## Ag5Al (Cmmm)
DFT-HSE06 results
formation energy per atom: -0.03 eV atom⁻¹

## TaNbPdTe6 (Cm)
r2SCAN+rVV10 results
formation energy per atom: -0.43 eV atom⁻¹

## Mg₂Sn₂STe₃ (#99)
LAK results
formation energy per atom: -0.51 eV atom⁻¹

## Nb₃Al (triniobium aluminide) (#123)
DFT (LDA) results
remark: doubtful: it includes the strain energy of another functional's geometry
formation energy per atom: -0.14 eV atom⁻¹
measured: Nb3Al (Pm-3n): formation enthalpy = -77 kJ/mol, or -0.2 eV/atom (powder, 298 K, Knudsen effusion vapour pressure)

## MgSnSe₂ (#123)
BEEF-vdW results
formation energy per atom: -0.75 eV atom⁻¹

## Ti₄CdSiC₂ (#187)
DFT-r2SCAN results
formation energy per atom: -0.78 eV atom⁻¹

## KScNb₂O₆ (#121)
SevenNet-l3i5 (machine-learned potential) results
formation energy per atom: -2.48 eV atom⁻¹

## Cu₄Ga₃Sn₃ (#156)
LAK results
remark: doubtful: it includes the strain energy of another functional's geometry
formation energy per atom: 0.08 eV atom⁻¹

## L12 MnPt₃
DFT-HSE06 results
remark: doubtful: it includes the strain energy of another functional's geometry
formation energy per atom: -0.61 eV atom⁻¹

## In₇GaP₅Sb₃ (#160)
DFT (LDA) results
remark: doubtful: it includes the strain energy of another functional's geometry
formation energy per atom: -0.13 eV atom⁻¹

## MgCd3Zn2S6 (P3m1)
PET-OMAD-S+D3(BJ) (machine-learned potential) results
formation energy per atom: -0.85 eV atom⁻¹

## Ti₆CoNi (#187)
MACE-MPA-0 (machine-learned potential) results
formation energy per atom: -0.03 eV atom⁻¹

## Pt₂Ag₃ (#139)
MACE-MPA-0 (machine-learned potential) results
formation energy per atom: 0.02 eV atom⁻¹

## TlSbSeTe (#160)
MS2 results
remark: doubtful: it includes the strain energy of another functional's geometry
formation energy per atom: -0.23 eV atom⁻¹

## AlSb₂Se (#2)
DFT (LDA) results
remark: doubtful: it includes the strain energy of another functional's geometry
formation energy per atom: -0.25 eV atom⁻¹

## InGa₃Al₄As₈ (#5)
DFT-HSE06 results
formation energy per atom: -0.53 eV atom⁻¹

## Fe₄MnCoPt₄Ni₂ (#99)
PET-OMat-S (machine-learned potential) results
formation energy per atom: -0.14 eV atom⁻¹

## CuSnBi (R-3m)
rVV10 results
formation energy per atom: 0.08 eV atom⁻¹

## Ta₅Ag₃ (#12)
DFT-PBEsol results
formation energy per atom: 0.37 eV atom⁻¹

## Zn₃N₂ (zinc nitride) (#164)
DFT-PBEsol results
formation energy per atom: 0.19 eV atom⁻¹
measured: Zn3N2 (cubic D5_3 type, Ia-3): formation enthalpy = -22.2 kJ/mol (298 K)

## La₂Ag₃Al (#69)
DFT-HSE06 results
remark: doubtful: it includes the strain energy of another functional's geometry
formation energy per atom: -0.33 eV atom⁻¹

## GeSbS (#12)
DFT-HSE06 results
remark: doubtful: it includes the strain energy of another functional's geometry
formation energy per atom: -0.11 eV atom⁻¹

## ScAgNiGa (#186)
DFT-r2SCAN results
formation energy per atom: -0.42 eV atom⁻¹

## TiHf2NbO8 (C222)
SOGGA11 results
remark: doubtful: it includes the strain energy of another functional's geometry
formation energy per atom: -2.88 eV atom⁻¹

## CdHg3Zn3Te7 (R3m)
PET-MAD-S 1.6 (machine-learned potential) results
formation energy per atom: -0.41 eV atom⁻¹

## ZrNCl (zirconium nitride chloride) (#129)
DFT-PBEsol results
formation energy per atom: -1.76 eV atom⁻¹

## TiV₂Co (#71)
DFT-HSE06 results
formation energy per atom: -0.06 eV atom⁻¹

## Y₃CoAl₃Si₂ (#189)
rVV10 results
formation energy per atom: -0.67 eV atom⁻¹

## AuInGeSe₄ (#82)
DFT-HSE06 results
formation energy per atom: -0.38 eV atom⁻¹

## Bi2STe2 (Cm)
MACE-MPA-0+D3(BJ) (machine-learned potential) results
formation energy per atom: -0.24 eV atom⁻¹

## Sr2AgBi (Pm-3m)
PET-OMat-S (machine-learned potential) results
formation energy per atom: -0.56 eV atom⁻¹

## Mg₄SeSTe₂ (#39)
WC results
formation energy per atom: -1.08 eV atom⁻¹